At the r2SCAN level, AlGa4NAs4 in R3m shows an atomic volume of 20.2 A^3/atom. At the SevenNet-0 (machine-learned potential) level, LiCdPS4 in I-4 shows an atomic volume of 24.1 A^3/atom. At the SevenNet-l3i5 (machine-learned potential) level, VCo5Ga6 in Immm (+2% biaxial strain in the (010) plane) shows an atomic volume of 12.4 A^3/atom. According to r2SCAN, Pt6GeSi2 in Cmmm has an atomic volume of 15.9 A^3/atom. At the HSE06 level, SiO2 in P6_322 (-3% uniaxial strain along [1-100]) shows an atomic volume of 15.3 A^3/atom. Experiment gives unstrained SiO2 (P3221) a volume of 12.57 Å³/atom (diffraction). According to HISS, Hf3Zr2TaN6 in P3m1 has an atomic volume of 11.4 A^3/atom. According to EAM (force field), Fe5Co4Pt in P4/mmm (remark: doubtful: it relaxed to a cell whose proportions differ from the given one's by over 8%) has an atomic volume of 11.5 A^3/atom. At the PET-OMat-S+D3(BJ) (machine-learned potential) level, C14H4S12 in P-1 shows an atomic volume of 15.2 A^3/atom. As measured, it has a volume of 15.67 Å³/atom (292 K, diffraction).